First-principles data

Re3Ta4 in No. 139 | PET-OMat-S (machine-learned potential) | frequency of the lowest Γ-point optical mode (negative values denote imaginary frequencies) 77.71 1/cm
CoNiAs in P-62m | DFT-HSE06 (remark: doubtful: it includes the strain energy of another functional's geometry) | enthalpy of formation -0.07 eV atom⁻¹
Pd6Sc2B in No. 225 | r²SCAN-L | mean atomic volume 15.2 Å³/atom
PtSnZrSe3Te3 in No. 8, ε_biax = +0.8% in the (100) plane | r²SCAN+rVV10 | D(E) averaged from about 0.4 eV below to about 0.4 eV above EF 0.190 states/eV per atom
Mn2KF7 in No. 65 | PET-OMat-S (machine-learned potential) | frequency of the lowest Γ-point optical mode (negative values denote imaginary frequencies) -106.3 1/cm
defect chalcopyrite cadmium aluminum selenide, ε_biax = -0.8% in the (001) plane | DFT-PBEsol | electron effective mass m* 0.18 m_0
C18H16O4S2 in No. 14, at 4 GPa | HSE06+D3 (remark: doubtful) | electron effective mass m* 6.26 m_0
Hg3GeO4 in No. 1, ε_biax = -0.75% in the (100) plane | HSE06+D3(BJ) | theoretical Eg 2.71 eV
ordered LuSc3Sb0.5As3.5 in No. 44, -1% strain applied along the [010] axis | PET-MAD-S 1.6 (machine-learned potential) | E_strain 1.341 meV atom⁻¹ | uniaxial stress (tension positive) -1.965 GPa
In3Al2P5 in R3m | DFT-r2SCAN | directionally averaged hole effective mass (harmonic mean) 0.275 m_0 | median of the energy distribution of optical transitions 4.763 eV
Ti2WTa3C6 in No. 164, -0.5% strain applied along the [11-20] axis | vdW-DF3-opt1 | mean atomic volume 10.6 Å³/atom
ZnPb5Se6 in No. 12 | DFT-HSE06 | theoretical minimum vertical band gap 1.175 eV
AgCu2GaS4 in Pmn21, -1% uniaxial strain along [001] | DFT-r2SCAN | mean atomic volume 19.2 Å³/atom
SnSr2I6 in No. 166, at 3 GPa | HSE06+D3 | theoretical Eg 2.46 eV
Cu2Y2Se in No. 187 | MS2 (remark: doubtful: it includes the strain energy of another functional's geometry) | enthalpy of formation -0.87 eV atom⁻¹
Fe7Co in No. 225 | DFT-r2SCAN | D(E) averaged from about 0.2 eV below to about 0.2 eV above EF 0.856 states/eV per atom | spin polarization P close to the Fermi level -71.99 % | highest spin moment of any atom 2.908 Bohr magnetons
ReBaF6 in No. 148 | vdW-DF | highest spin moment of any atom 2.213 Bohr magnetons
Pd5Ni5Nb2 in No. 47 | MS2 (remark: doubtful: it includes the strain energy of another functional's geometry) | enthalpy of formation -0.19 eV atom⁻¹
fluorite-type In2Au, under +5.4% shear between [001] and [110] | DFT-PBEsol (remark: doubtful: the k-mesh, or the interpolation on it, may be too coarse) | D(E) averaged from about 0.2 eV below to about 0.2 eV above EF 0.350 states/eV per atom | mean Fermi speed 11.10 10⁵ m/s
MoLi2NaO4 in No. 113 | CHGNet 0.3.0 (machine-learned potential) | mean atomic volume 10.1 Å³/atom
AlIn2N3 in No. 156, +1% strain applied along the [0001] axis | DFT-PBEsol | E_strain 0.949 meV atom⁻¹ | uniaxial stress (tension positive) 2.445 GPa
ordered Ba0.5Sr0.5HfO3 in No. 225 | SevenNet-l3i5 (machine-learned potential) (remark: without LO-TO splitting) | highest-frequency Γ mode without LO–TO splitting 812 1/cm
NaLiZnS2 in P3m1, +1.5% biaxial strain in the (0001) plane | TASK | theoretical Eg 3.39 eV [experimental value: unstrained NaLiZnS2 (alloy, P-3m1): band gap = 3.41 eV (UV-Vis transmission)]
NaS in Cmce, +0.75% shear strain between [100] and [010] | DFT-HSE06 | theoretical minimum vertical band gap 3.084 eV | directionally averaged hole effective mass (harmonic mean) 1.468 m_0 | E_strain 0.021 meV atom⁻¹ | σ_shear 0.085 GPa
TiSnH6 in No. 225 | DFT-r2SCAN | reflectivity at 589 nm 8.664 % | index of refraction at 589 nm 1.790 | k at 589 nm 0.234 | index of refraction at 193 nm 1.931 | k at 193 nm 1.778
Mg3Y3RhCuZn in P-6 | DFT-PBEsol | D(E) averaged from about 0.4 eV below to about 0.4 eV above EF 0.762 states/eV per atom
BeCd7S6Se2 in No. 156, ε_biax = +2% in the (11-20) plane | DFT-PBEsol | directionally averaged hole effective mass (harmonic mean) 0.359 m_0 | E_strain 5.046 meV atom⁻¹ | mean biaxial stress (tension positive) 1.789 GPa
NaAu3ZrSe2S2 in Cmm2 | r²SCAN+SOC | theoretical Eg 0.30 eV
SrPdIn3Ga in Cm | DFT-r2SCAN | a-axis length 16.95 Å | unit cell dimension b 4.545 Å | c lattice constant 7.306 Å | crystallographic density Dx 7.179 g/cm3 | mean nearest-neighbour distance 2.817 Å | conventional-cell β 90.51 degrees
Ir3Pd3PtFe in No. 25, in the FePtPd3Ni3 lattice | DFT-PBEsol | D(E) averaged from about 0.2 eV below to about 0.2 eV above EF 0.979 states/eV per atom | spin polarization P close to the Fermi level -3.26 % | highest spin moment of any atom 2.631 Bohr magnetons
hcp chromium | DFT-r2SCAN | mean atomic volume 11.6 Å³/atom [experimental value: Cr (Im-3m): volume = 11.99 Å³/atom (diffraction)]
GaNaCl3Br in No. 1, in the AgGaCl3Br lattice | DFT-r2SCAN | theoretical minimum vertical band gap 4.859 eV